Simulation summary

IrCo3GeSi3 (Pm) | r2SCAN meta-GGA | near-Fermi-level density of states (DOS, window half-width ≈ 0.2 eV) 0.298 states/eV per atom | spin polarization P close to the Fermi level -19.52 % | highest spin moment of any atom 0.648 Bohr magnetons
orthorhombic Ti2NbMoAl12 (Pmmm), (100) biaxial strain, ε = -1% | PW91 | near-Fermi-level density of states (DOS, window half-width ≈ 0.4 eV) 0.303 states/eV per atom
InGaAlSb3 (Imm2), +0.5% uniaxial strain along [001] | PBE+D3 | E(ε) − E(0) 0.113 meV per atom | uniaxial tensile stress (negative in compression) 0.232 GPa
monoclinic In5AlPSb5 (Cm) | MACE-MPA-0 (machine-learned potential) | lowest Γ-point phonon frequency excluding acoustic modes (imaginary reported as negative) 37.50 cm^-1
h-BN (P63/mmc), +2.4% biaxial strain in the (0001) plane, other dimensions held | r2SCANh | calculated E_g 4.64 eV; vs experimental value: unstrained BN (h-BN, P63/mmc): band gap = 5.9 eV (approximate)
monoclinic YScInN3 (Cm), applied [001]–[010] shear of +4.5% | DFT-LDA | calculated E_g 0.80 eV
Y6ScInN8 (P2/m), +1% biaxial strain in the (001) plane | DFT (PBE) | effective mass of electrons 0.25 mₑ
tetragonal Ca2BiTaO6 (I4/m), external pressure of 8 GPa | HSE06@PBE | calculated E_g^dir 3.445 eV
hexagonal Pt8Ge3Si (P-6m2) | DFT (PBEsol) | E_form -0.32 eV/atom
TiSnSSe3, nanosheet | HSEsol (remark: doubtful: this k-mesh is coarse for a metal) | workfunction 5.83 eV
orthorhombic WCrO4 (Immm), applied [001]–[010] shear of +3% | DFT-LDA | calculated E_g 0.00 eV
tetragonal SnSiS (P4/nmm) | PET-OMat-S (machine-learned potential) (remark: doubtful: it relaxed to a cell whose proportions differ from the given one's by over 8%) | mean atomic volume 22.3 Å3/atom
Li2TaNbO6 (R-3) | DFT (PBEsol) | m_h* (harmonic average over directions) 1.691 mₑ | Hill-averaged shear modulus G_H 99.43 GPa | Young's modulus (Voigt–Reuss–Hill average) 244.0 GPa | elastic stiffness coefficient c11 270.4 GPa | elastic stiffness coefficient c12 51.84 GPa
trigonal In6N5P (P3m1) | DFT (PBE) (remark: doubtful) | near-Fermi-level density of states (DOS, window half-width ≈ 0.4 eV) 0.062 states/eV per atom
cubic Li2RhAl (F-43m) | r2SCAN meta-GGA | E_form -0.49 eV/atom
beta-BeO, (001) biaxial strain, ε = -2% | DFT (PBEsol) | calculated E_g 7.26 eV; vs experimental value: unstrained BeO (wurtzite, P63mc): band gap = 10.59 eV
Sr2ZnMoO6 (Fm-3m), +2% uniaxial strain along [001] | HSE03 | calculated E_g 3.12 eV; vs experimental value: unstrained Sr2ZnMoO6 (I4/m): band gap = 2.7 eV (powder, diffuse reflectance)
tetragonal BaCaTi2O6 (P4/mmm), +0.8% [110] uniaxial strain | CHGNet 0.3.0 (machine-learned potential) | mean atomic volume 12.5 Å3/atom
orthorhombic Ba2Y2Mn4O11 (Cmmm) | PBE+U | calculated k-mesh bandgap (can be wider than the actual bandgap, values under 0.1 eV given as 0) 0.14 eV
rutile GeO2, +0.8% [100] uniaxial strain | DFT (PBE) (remark: without LO-TO splitting) | top zone-centre optical mode 782 cm^-1; vs experimental value: unstrained GeO2 (rutile, P42/mnm): highest zone-centre phonon = 870 cm⁻¹ (B2g Raman)
hexagonal AlBN2 (P-6m2), external pressure of 2 GPa | PBEsol0 | calculated E_g^dir 4.052 eV
Ga2AlN3 (P3m1), +1.6% uniaxial strain along [0001] | revPBE | mean atomic volume 12.0 Å3/atom
Ge4Sn (I-4m2) | PET-OMat-S (machine-learned potential) | lowest Γ-point phonon frequency excluding acoustic modes (imaginary reported as negative) 45.61 cm^-1
WMoN2 (P3m1), +1.5% biaxial strain in the (0001) plane, other dimensions held | DFT (PBE) | calculated E_g 0.00 eV